Simulation summary

At the DFT-r2SCAN level, Li3LaBi2 [P-3m1, no. 164] shows a V/N of 24.6 Å³ per atom. Measurements on it find a volume of 24.06 Å³/atom (200 K, diffraction).
At the r²SCAN+U level, Sr3Co2O6 [C2/c] shows a largest atomic magnetic moment of 2.76 μB, a saturation magnetization of 0.00 T and an energy change from FM to the most stable non-FM ordering of -132 meV per magnetic atom. Experimentally, Sr3Co2O6 (R-3c) has a saturation moment per atom of 0.4091 μB (powder, in a saturating field, SQUID magnetometry).
According to r²SCAN+U, KCrSn2O6 [P2/m, no. 10] has a V/N of 15.1 Å³ per atom.
According to DFT-r2SCAN, SrCaRhH5 [Imm2, no. 44] has a calculated density of 3.84 g/cc, a formation energy ΔE_cp relative to the most competing phases of 11 meV per atom and a cohesive energy of 3.29 eV per atom.
At the DFT-r2SCAN level, Ni2Ir3Be [P4/mmm, no. 123] shows a total magnetic moment per atom of 0.00 Bohr magnetons per atom.
At the r²SCAN+U level, double perovskite NiMn2ReO6 shows a largest atomic magnetic moment of 4.13 μB, a saturation magnetization of 0.00 T and an energy change from FM to the most stable non-FM ordering of -5 meV per magnetic atom.
According to DFT-HSE06, Li2PdCl4 [C2/m, no. 12] has a computed band-gap energy of 2.28 eV.
According to r²SCAN+U, Rb2ZnCrF6 [P4/mbm, no. 127] (remark: the magnetic order is undecided) has a largest atomic magnetic moment of 3.11 μB, a saturation magnetization of 0.32 T and an energy change from FM to the most stable non-FM ordering of 0.0 meV per magnetic atom.